Simulation summary

BaPtTlSn2 (Imm2); vdW-DF3-opt1; volume per atom: 27 A^3/atom
AgAlF6 (R-3); r²SCAN+D3(BJ)-ATM; volume per atom: 12 A^3/atom
Y2RuZn (P4/mmm); GGA-PBEsol; volume per atom: 20 A^3/atom
VNi2 (Cmcm); HSE06 (remark: doubtful); volume per atom: 11 A^3/atom; vs lab value: VNi2 (Immm): volume 11.57 Å³/atom (diffraction)